First-principles data

[r2SCAN] FO₄Y₃ (space group Cmc2₁): self-trapping energy of the hole polaron = 0.66 eV, position of the hole polaron level relative to the valence band edge = 1.91 eV
[r²SCAN0] RbCa23Zr3TaO32 (space group Fmm2): theoretical density = 3.76 g/cm³, ΔE vs. competing phases = 33 meV/atom
[r2SCAN] Ca₂GeO₄ (calcium orthogermanate) (space group Pbca): ΔEf = -2.71 eV atom⁻¹
[a learned potential, on slabs that it relaxed and DFT didn't] GaLaSi (space group I4₁md): area-weighted surface energy of the Wulff shape (MLIP-relaxed slabs, no DFT relaxation) = 1.16 J/m², area fraction of the dominant facet family in the Wulff shape (MLIP-relaxed slabs, no DFT relaxation) = 54 %, Wulff shape flatness (MLIP-relaxed slabs, no DFT relaxation) = 1, elongation of the equilibrium crystal shape from slabs relaxed with a machine-learned potential rather than DFT = 1.02, sphericity of the equilibrium crystal shape from slabs relaxed with a machine-learning potential rather than DFT = 0.94
[r2SCAN] PbAl₂O₄ (lead aluminate) (space group Ama2): theoretical density = 5.42 g/cm³, ΔE vs. competing phases = 5 meV/atom, cohesive energy Ec = 5.77 eV atom⁻¹; vs experiment: PbAl2O4 (P21): density 5640 kg/m³, or 5.64 g/cm³
[HSE06] Hf₂O₅SZr (space group P2₁/c): theoretical lowest direct bandgap = 2.94 eV
[r2SCAN] H₂O₈SrTe₂ (space group P2₁/c): volume per atom = 12.2 Å³ per atom
[r²SCAN+rVV10] Ba₅Bi₂Te₂ (space group R3̄m): magnetization M = 0.00 μ_B/atom
[PBEsol] L12 Pt₃Sn, (2 1 1) surface: γ_surf = 1.72 J/m²
[r2SCAN] cubic pyrochlore terbium pyrogermanate, (1 1 1) surface (remark: may be polar): γ_surf = 1.73 J/m²
[r²SCAN+rVV10] HfGeSe (space group P4/nmm): volume per atom = 18.6 Å³ per atom; vs experiment: volume 18.61 Å³/atom (diffraction)
[r²SCAN+U] O₁₇V₇Zn (space group C2/m): ΔE vs. competing phases = 19 meV/atom
[r2SCAN] CsO₆Ti₃ (space group Immm): G-modulus = 31 GPa, E = 82 GPa
[HSE06] Zn15GeTe16 (space group I-43m): bandgap calculated with spin–orbit coupling (SOC) = 1.55 eV
[r2SCAN] CuGeP₃Si (space group Cm): B0 = 98 GPa
[r²SCAN+U] BGd₁₆O₄₈Ti₁₅ (space group P1): G-modulus = 73 GPa, E = 192 GPa